When antiperovskite La3InN (Pm-3m) is calculated with DFT (LDA), the near-Fermi-level density of states (DOS, window half-width ≈ 0.2 eV) is 0.529 states/eV per atom. We ran PET-OMAD-S (machine-learned potential) on rhombohedral perovskite LaAlO3 (at a pressure of 3 GPa) and found that its lattice thermal conductivity at 300 K, averaged over x, y and z is 6.672 W m-1 K-1, its phonon thermal conductivity perpendicular to the c-axis at 300 K is 6.391 W m-1 K-1, its κph ∥ c at 300 K is 7.233 W m-1 K-1 and its average κL at 300 K (isotopically pure) is 6.677 W m-1 K-1. When LaAlO3 (R-3c) at ambient pressure is measured, the thermal conductivity is 9 W/(m K) (295 K) and the thermal conductivity is 0.32 W/(cm K) (single crystal, substrate at superconducting YBCO bolometer operating temperature). When B2 AuZn (Pm-3m) (at a pressure of 20 GPa) is calculated with CHGNet 0.3.0 (machine-learned potential) (remark: without LO-TO splitting), the ω_max(Γ) is 138 cm^-1. When delafossite AgInO2 (R-3m) (+1.2% biaxial strain in the (0001) plane) is calculated with AM05, the energy relative to the unstrained structure is 2.429 meV atom⁻¹ and the ⟨σ∥⟩ (tension positive) is 2.096 GPa. We ran optB88-vdW on Li2CuSb (P6_3/mmc) and found that its volume is 18.7 Å³ per atom. When InGa2AlAs4 (P-4m2) is calculated with PBE+D3, the volume is 24.6 Å³ per atom. We ran DFT (LDA) on ZrPtGe (F-43m) (at a pressure of 12 GPa) and found that its theoretical band-gap energy is 1.37 eV. When ZnTe (R3m) is calculated with PET-OMAD-S (machine-learned potential), the K0 is 49 GPa. In the lab, ZnTe (zincblende, F-43m) shows a bulk modulus of 51 GPa. We ran PET-OMAD-S (machine-learned potential) on ZnO (F-43m) and found that its volume is 11.8 Å³ per atom. In the lab, ZnO (P63mc) shows a volume of 11.90 Å³/atom (298 K, diffraction). When NaInS2 (R-3m) is calculated with DFT-PBEsol, the G_VRH is 31.03 GPa, the Young's modulus (Voigt–Reuss–Hill average) is 77.49 GPa, the elastic constant C11 is 108.8 GPa, the elastic constant C12 is 36.90 GPa and the elastic constant C13 is 26.47 GPa. We ran PET-OMAD-S (machine-learned potential) on Ge5Sn (I-4m2) and found that its elastic constant C44 is 38.07 GPa, its Poisson's ratio (Voigt–Reuss–Hill average) is 0.272, its empirically predicted hardness HV is 4.684 GPa, its longitudinal acoustic velocity (polycrystalline average) is 4.281 km s⁻¹, its S-wave velocity of the polycrystalline material is 2.395 km s⁻¹ and its θD from elastic constants is 272.7 K. When TiWRuC (P6_3mc) is calculated with PET-OMat-S (machine-learned potential), the volume is 12.9 Å³ per atom. We ran DFT-PBEsol on LiAg2Al (Fm-3m) and found that its K0 is 87 GPa. When HfWSi (P3m1) is calculated with DFT-PBEsol, the volume is 17.4 Å³ per atom. We ran PET-MAD-S 1.6 (machine-learned potential) on TiNbTaAl5 (P4/mmm) (remark: without LO-TO splitting) and found that its ω_max(Γ) is 318 cm^-1. When AlB2-type HfB2 (P6/mmm) (under +1.5% shear between [1-100] and [11-20]) is calculated with PBE+SOC, the near-Fermi-level density of states (DOS, window half-width ≈ 0.2 eV) is 0.099 states/eV per atom. We ran DFT-PBE on rock-salt CaSe (Fm-3m) and found that its electron effective mass m* is 0.40 m_e. We ran DFT-PBEsol on NbFeSb (F-43m) (remark: without LO-TO splitting) and found that its ω_max(Γ) is 271 cm^-1. We ran GLLB-SC on rocksalt BaTe (Fm-3m) and found that its theoretical lowest direct bandgap is 3.642 eV. We ran PET-MAD-S 1.6 (machine-learned potential) on rocksalt InN and found that its volume is 12.6 Å³ per atom. Measurements on InN (P63mc) find a volume of 15.39 Å³/atom (diffraction). We ran DFT (r2SCAN) on C15 ZrMo2 and found that its near-Fermi-level density of states (DOS, window half-width ≈ 0.2 eV) is 0.518 states/eV per atom. We ran GW (G0W0 from PBE) on antifluorite Rb2Se (Fm-3m) ((001)-plane biaxial strain: +2.4%, cell clamped out of plane) and found that its theoretical band-gap energy is 3.19 eV. We ran DFT-PBEsol on BaHgO2 (R-3m) and found that its elastic constant C33 is 140.8 GPa, its elastic constant C44 is 5.36 GPa, its Poisson's ratio (Voigt–Reuss–Hill average) is 0.393, its longitudinal acoustic velocity (polycrystalline average) is 3.228 km s⁻¹, its S-wave velocity of the polycrystalline material is 1.355 km s⁻¹ and its θD from elastic constants is 159.5 K. We ran B3LYP on zinc-blende BeSe (F-43m) (+1.2% uniaxial strain along [110]) and found that its theoretical band-gap energy is 4.05 eV. As measured, unstrained BeSe (F-43m) has a band gap of 4.0 eV.